First-principles data

| formula | space group | system | method | remark | volume per atom [Å^3/atom] | measured |
|---|---|---|---|---|---|---|
| SnSi2 | P3m1, No. 156 | +2.4% isotropic strain within the (0001) plane | DFT-PBEsol | - | 25.4 | - |
| tilasite (CaMgAsO4F) | - | - | DFT-r2SCAN | - | 12.1 | volume = 12.11 Å³/atom (diffraction) |
| Mo2RuNi | Cmmm, No. 65 | - | DFT-r2SCAN | - | 13.8 | - |
| γ-Si3N4 | Fd-3m, No. 227 | - | SCAN | - | 8.2 | Si3N4 (P63/m): volume = 10.40 Å³/atom (295 K, diffraction) |
| Mg3Cd3Se5Te | P3m1 | - | DFT-r2SCAN | - | 28.6 | - |
| Al5PSb4 | I-4, No. 82 | - | DFT-PBEsol | - | 27.1 | - |
| Sn2GeSi | Pmm2, No. 25 | -0.75% isotropic strain within the (001) plane | r2SCAN-L | - | 27.7 | - |
| MnP-type RuP | - | - | r2SCAN+rVV10 | - | 13.3 | - |
| Ti2GaN | R3m, No. 160 | - | rSCAN | - | 12.9 | - |
| W3Mo | Cmmm, No. 65 | - | r2SCAN+rVV10 | - | 15.7 | - |
| CsVOBrCl3 | P1, No. 1 | - | DFT-r2SCAN | - | 29.1 | - |
| CsCu2BiCl6 | R-3, No. 148 | -3% [0001] uniaxial strain | DFT-r2SCAN | - | 33.1 | - |
| Rb2HfCl2I4 | C2/m, No. 12 | +0.5% [100] uniaxial strain | HSEsol | - | 37.2 | - |
| In2GaAlSb3As | P1, No. 1 | - | DFT-HSE06 | - | 30.1 | - |
| CaCd2Ga2N4 | Cm | - | PBEsol+D3 | - | 13.6 | - |
| In3Al2PSb4 | R3m, No. 160 | +2% isotropic strain within the (0001) plane | r2SCAN+SOC | - | 31.7 | - |
| CdHgZn2Se4 | Cm | - | PET-OMat-S (machine-learned potential) | - | 26.9 | - |
| Y2Sc | Cmcm, No. 63 | - | r2SCAN+SOC | - | 30.4 | - |
| LaGaSe2 | R-3m, No. 166 | - | DFT-HSE06 | - | 29.7 | - |
| Y4HfZrZn6 | C2/m | - | BEEF-vdW | - | 21.4 | - |
| Ni2Cu3Al2 | C2/m, No. 12 | - | MACE-MPA-0 (machine-learned potential) | - | 12.0 | - |
| L21 MnFe2Ga | Fm-3m, No. 225 | - | LAK | not the ground state | 13.7 | - |
| body-centered cubic Li | - | +2.4% [001] uniaxial strain | rev-vdW-DF2 | - | 20.1 | unstrained Li (Im-3m): volume = 21.61 Å³/atom (293 K, diffraction) |
| Nb3VW2 | P3m1 | - | TM | - | 16.3 | - |
| MnGa | P213 | at 5 GPa | MACE-MPA-0 (machine-learned potential) | - | 13.8 | - |
| Ba2TaO4 | I4/mmm, No. 139 | at p = 4 GPa | BLYP | - | 16.4 | - |
| AgCuAl | P-6m2, No. 187 | - | DFT-HSE06 | - | 14.9 | - |
| Cs3TlIn2O6 | C2/m, No. 12 | - | MACE-MPA-0+D3(BJ) (machine-learned potential) | - | 17.7 | - |
| Te2O2SeS | Pm, No. 6 | - | r2SCAN+D3(BJ) | - | 19.7 | - |
| AgTlI2 | I4/mcm, No. 140 | at p = 2 GPa | DFT-r2SCAN | - | 31.8 | AgTlI2 (I4/mcm) at ambient pressure: volume = 33.30 Å³/atom (diffraction) |
| AlB3N3P | R3m, No. 160 | - | DFT-HSE06 | - | 8.5 | - |
| L12 FePd3 | Pm-3m | - | DFT-HSE06 | - | 14.5 | - |